[PBEsol+SOC] UFeAs₂ (space group No. 129), +2% axial strain in the [100] direction: magnetic moment = 0.02 μB/atom
[SevenNet-0 (machine-learned potential)] Ti₇Mo (space group No. 123) (remark: doubtful: it relaxed to a cell whose proportions differ from the given one's by over 8%): volume = 16.8 Å³/atom
[PBEsol] CuGa₄MnSe₈ (space group No. 160), (0001) plane strained biaxially by +1.5%: calculated band gap = 0.00 eV
[r²SCAN] Ge2Si2C (space group Imm2), -3.6% biaxial strain in the (100) plane: density of states within about 0.2 eV of the Fermi level = 0.059 states/eV per atom, energy relative to the unstrained cell = 32.94 meV/atom, mean in-plane stress, positive in tension = -8.852 GPa
[PBEsol] AuSbAs (space group P213), at 4 GPa: volume = 21.4 Å³/atom
[M06-2X] Sn2PtSe6 (space group P-3m1): calculated smallest direct gap = 3.679 eV
[rVV10] Cu₂GeSSe₂ (space group No. 36) (remark: doubtful: it includes the strain energy of another functional's geometry): formation energy = -0.25 eV/atom
[optB88-vdW] Al₄BP₅ (space group No. 160): electron effective mass = 0.22 m_e
[r²SCAN] La₄As₂SSe₂ (space group No. 12), -1% axial strain in the [010] direction: longest distance from S to its first shell of neighbours = 2.830 Å, mean transverse strain = 0.205 %
[mBEEF] rock salt barium sulfide (space group No. 225), (111) plane strained biaxially by +2.4%: volume = 34.4 Å³/atom [observed: unstrained BaS (Fm-3m): volume = 32.58 Å³/atom (diffraction)]
[r²SCAN] Pt₈Al (space group No. 139): lattice constant a = 8.323 Å, lattice constant c = 3.914 Å, density = 19.45 g/cm³, mean distance to the nearest neighbour = 2.721 Å
[PBEsol] FeCo₅ (space group No. 65): longitudinal speed of sound in a polycrystal = 6.381 km/s, transverse speed of sound in a polycrystal = 3.363 km/s, elastic Debye temperature = 510.2 K
[PBEsol+DMFT] LaCoSiP (space group No. 129), cell parameters taken from LaIrSiP: largest lasting moment of a d shell in the paramagnet = 0.290 μB, largest instantaneous moment of a d shell = 1.391 μB, mass enhancement of the quasiparticles = 1.395
[HISS] Pt₅InGe (space group No. 123): density of states within about 0.2 eV of the Fermi level = 0.314 states/eV per atom, shear modulus (Hill average) = 80.88 GPa, Young's modulus (Hill average) = 216.4 GPa, elastic constant C11 = 304.6 GPa, elastic constant C12 = 202.1 GPa, elastic constant C13 = 170.3 GPa
[r²SCAN] Rb₂ZnGeSe₄ (space group No. 125): electron effective mass = 0.54 m_e
[vdW-DF3-opt1] Sn₂SeTe (space group No. 31): formation energy = -0.36 eV/atom
[rVV10] W2Re2S7Te (space group Pm): formation energy = -0.52 eV/atom
[HSE06+D3(BJ)] NbW₃S₄Se₄ (space group No. 187), (0001) plane strained biaxially by -2%: calculated band gap = 0.00 eV
[PBEsol] Al4ZrTi2O12 (space group R-3) (remark: doubtful): hole mass (harmonic mean over directions) = 1.605 m_e
[optB88-vdW] AlVSe₄ (space group No. 10), cell parameters taken from AlTaSe₄: magnetic moment = 0.06 μB/atom
[PBEsol] FeRu₂Rh (space group No. 119) (remark: not the ground state): volume = 12.8 Å³/atom
[B1WC] Sb₂Ga₂S₅Se (space group No. 5): calculated band gap = 1.98 eV
[PBEsol] Zr₂Ti₂Mo₃N₇ (space group No. 160): density = 7.706 g/cm³, mean distance to the nearest neighbour = 2.145 Å, lattice constant a = 3.068 Å, lattice constant c = 52.66 Å, mean distance from the Mo site to its 6 nearest neighbours = 2.166 Å
[HSE06+D3] carbon disulfide (CS₂) (space group No. 64): calculated smallest direct gap = 4.269 eV
[PBEsol] Mo₂IrCo₅ (space group No. 38), strained +0.75% in shear between [010] and [100]: reflectance at 589 nm = 65.92 %, refractive index at 589 nm = 4.656, extinction coefficient at 589 nm = 4.760, refractive index at 193 nm = 1.017, extinction coefficient at 193 nm = 2.089
[AM05] SrMg2O3 (space group Immm): calculated band gap = 3.37 eV
[r²SCAN] MgCdZnTe3 (space group P63mc): electron effective mass = 0.13 m_e
[HSE06] In₂HfSiO₇ (space group No. 8), +0.8% axial strain in the [001] direction: lattice constant a = 6.573 Å, lattice constant b = 8.810 Å, lattice constant c = 5.260 Å, density = 6.097 g/cm³, mean distance to the nearest neighbour = 1.827 Å, shortest distance from In to its first shell of neighbours = 2.042 Å
[PBEsol+DMFT] Ba₂MnO₃ (space group No. 164), P = 4 GPa: largest lasting moment of a d shell in the paramagnet = 4.877 μB, largest instantaneous moment of a d shell = 4.890 μB
[PET-MAD-S 1.6 (machine-learned potential)] W2CoIr (space group Pmma): volume = 14.0 Å³/atom
[HSE06] TiWMoCo (space group No. 44), -0.5% axial strain in the [010] direction: magnetic moment = 0.40 μB/atom
[vdW-DF3-opt1] SnCN₂ (space group No. 166), cell parameters taken from ZnCN₂: density of states within about 0.2 eV of the Fermi level = 0.151 states/eV per atom, mean Fermi velocity = 6.550 10⁵ m/s